Computed values

Na2KSe3 in Amm2 by PBE+D3(BJ) (remark: doubtful: the gap is so narrow that the bands may be inverted) -> electron effective mass 0.33 m₀
defect chalcopyrite ZnGa2Se4 in I-4, -1% biaxial strain in the (001) plane by r2SCAN -> electron effective mass 0.17 m₀
NaTlSb2S4 in C2/m by PBEsol (remark: doubtful: the gap is so narrow that the bands may be inverted) -> electron effective mass 0.20 m₀
La2ScFeO6 in R-3 by mBJ (remark: doubtful) -> electron effective mass 2.47 m₀
ordered W0.5Mo0.5S2 in R3m, +2% biaxial strain parallel to (0001) by GFN1-xTB (tight binding) -> electron effective mass 0.80 m₀
LiBaGaP2 in I-4m2, +2% uniaxial strain along [001], other dimensions held by PBE+D3 -> electron effective mass 0.34 m₀
CuAgAl2Se4 in I-4, -1% biaxial strain in the (001) plane by PBEsol -> electron effective mass 0.11 m₀
GaAl5P6 in Cm, +3% biaxial strain parallel to (100) by GLLB-SC -> electron effective mass 0.38 m₀
YSc2InN4 in P4mm, at 7.5 GPa by mBJ -> electron effective mass 0.40 m₀
Ba3HfF10 in Pmmm, constrained to the Pb3HfF10 lattice by PBE (remark: doubtful) -> electron effective mass 8.24 m₀
GeC2O6 in C222 by PBE+U -> electron effective mass 0.74 m₀
AlB3N4 in Pmm2, at 0.5 GPa by LDA (remark: doubtful) -> electron effective mass 0.71 m₀
CaBaHf2O6 in Amm2, on the lattice of CaPbHf2O6 by PBEsol -> electron effective mass 0.56 m₀
Pb3SSe2 in P-3m1 by PBE (remark: doubtful) -> electron effective mass 0.13 m₀
ordered Sn0.5Ge1.5SiN4 in Pm, -0.75% uniaxial strain parallel to [100] by PBE -> electron effective mass 0.29 m₀
Ga2In3P5 in Imm2 by PBEsol -> electron effective mass 0.07 m₀
PbSrTi2O6 in Fm-3m by PBE -> electron effective mass 0.63 m₀
chalcopyrite magnesium silicon nitride, +1% [001] uniaxial strain, lateral dimensions fixed by PBE -> electron effective mass 0.42 m₀
Li2TiWO6 in R3 by mBJ (remark: doubtful) -> electron effective mass 1.81 m₀
ordered YIn0.5Ga0.5O3 in P-6m2, external pressure of 6 GPa by PBEsol -> electron effective mass 0.39 m₀
BaPbHf2O6 in P4/mmm by PBE -> electron effective mass 0.66 m₀
ordered Si2.5Ge0.5N4 in Cc, +2% biaxial strain parallel to (001) by GFN1-xTB (tight binding) -> electron effective mass 1.06 m₀
HfSnSSe3 in P3m1, (0001) plane strained biaxially by +2%, remaining dimensions unchanged by r2SCAN+D3(BJ) -> electron effective mass 0.45 m₀
Sn2ZrS6 in P-3m1 by PBE+D3(BJ) -> electron effective mass 0.65 m₀
ordered Hf0.25Ti0.75O2 in C222, -3% biaxial strain parallel to (001) by PBEsol -> electron effective mass 0.61 m₀
ordered PbSe0.4Te0.6 in C2/m, -0.5% biaxial strain parallel to (001) by r2SCAN (remark: doubtful) -> electron effective mass 0.16 m₀
2H-SnS2 in P-3m1, +1.6% biaxial strain in the (0001) plane, other dimensions held by PBEsol+D3 -> electron effective mass 0.37 m₀
KInP2S7 in C2 by PBEsol -> electron effective mass 1.31 m₀
AlB5N6 in Amm2, external pressure of 4.5 GPa by LDA -> electron effective mass 0.47 m₀
LaLuGeI2, two-dimensional structure by PBE (remark: doubtful: the gap is so narrow that the bands may be inverted) -> electron effective mass 0.22 m₀
Tl3SbS3 in R3m, +6.75% [0001]/[1-100] shear strain by r2SCAN (remark: doubtful: the k-points may have missed a band edge, or a crossing of bands) -> electron effective mass 0.31 m₀; vs measured: unstrained Tl3SbS3 (R3m): electron mass 0.12 m_e (10 K, from exciton line shapes in wavelength-modulated reflection)
SnSi2C3 in P3m1 by PBE -> electron effective mass 0.38 m₀